Formula & Symmetry & Case & measured & Method & Remark & Result \\
\hline
Y$_2$ZnNiB$_2$N$_2$ & P$\bar{4}$m2, No. 115 & - & - & r2SCAN meta-GGA & - & average DOS within approximately ±0.2 eV of the Fermi level 0.318 states/eV per atom \\
CsMg$_4$Bi$_3$ & P4/mmm, No. 123 & - & - & PET-MAD-S 1.6 (machine-learned potential) & - & volume per atom 34 Å3/atom \\
K$_2$YBiS$_4$ & P2/m, No. 10 & +1.5% axial strain in the [100] direction & - & r2SCAN+D3(BJ) & - & energy difference ΔE with respect to the unstrained lattice 1.404 meV atom⁻¹; axial stress under uniaxial loading (tensile positive) 1.157 GPa \\
SrScCuTe$_3$ & P2$_1$/m, No. 11 & - & - & rVV10 & doubtful: the gap is so narrow that the bands may be crossed or inverted & computed min. direct gap 0.123 eV \\
Tl$_2$ZnF$_4$ & I4/mmm, No. 139 & - & - & r2SCAN meta-GGA & - & electron effective mass 0.46 m₀ \\
YNi & Pm$\bar{3}$m, No. 221 & at the lattice parameters of YPt & - & WC & - & net magnetic moment μ 0.0 μB per atom \\
HfMoN$_2$ & P$\bar{6}$m2, No. 187 & - & - & AM05 & - & average DOS within approximately ±0.4 eV of the Fermi level 0.449 states/eV per atom \\
ZrF$_4$ & Fddd, No. 70 & at the lattice parameters of PtF$_4$ & - & DFT (PBEsol) & without LO-TO splitting & highest Γ-point phonon frequency 539 cm⁻¹ \\
ZrCl$_4$ & I$\bar{4}$2m, No. 121 & external pressure of 8 GPa & - & r2SCAN+D3(BJ) & - & computed bandgap 4.0 eV \\
VAgGa & P4/nmm, No. 129 & - & - & HSE12 & - & average DOS within approximately ±0.2 eV of the Fermi level 0.285 states/eV per atom \\
Ga$_2$AlP$_2$N & Imm2, No. 44 & - & - & HSE06 hybrid DFT & - & computed min. direct gap 1.292 eV \\
CuGaI$_4$ & I$\bar{4}$, No. 82 & external pressure of 1.5 GPa & CuGaI4 (I-4) at ambient pressure: a = 6.123, c = 11.497 Å (diffraction) & HSE06 hybrid DFT & - & cell length a 6.032 Å; c 11.43 Å; density 5.120 g cm⁻³; mean nearest-neighbour (NN) spacing 2.568 Å; min. Ga–1NN distance 2.561 Å; maximum first-shell bond length around gallium 2.561 Å \\
KSrBi & F$\bar{4}$3m, No. 216 & - & - & r2SCAN meta-GGA & - & lowest q = 0 optical phonon frequency ν$_{opt}$ (minus sign if imaginary) 93.41 cm⁻¹; mean phonon thermal conductivity κ$_{ph}$ at a temperature of 300 K 2.622 W/(m·K); lattice thermal conductivity (κ$_{xx}$ + κ$_{yy}$ + κ$_{zz}$)/3 at 300 K with one isotope per element 2.631 W/(m·K) \\
GaAlB$_2$P$_4$ & Amm2, No. 38 & biaxially strained by -2% in the (001) plane & - & r2SCAN meta-GGA & without LO-TO splitting & highest Γ-point phonon frequency 695 cm⁻¹ \\
Ca$_2$PF & Pmmn, No. 59 & +3% biaxial (001) strain at constant perpendicular cell length & - & MACE-MPA-0 (machine-learned potential) & - & lowest q = 0 optical phonon frequency ν$_{opt}$ (minus sign if imaginary) 72.27 cm⁻¹ \\
Ti$_3$Pd$_5$ & P4/mmm, No. 123 & biaxially strained by +1.5% in the (001) plane & - & HISS & - & volume per atom 15 Å3/atom \\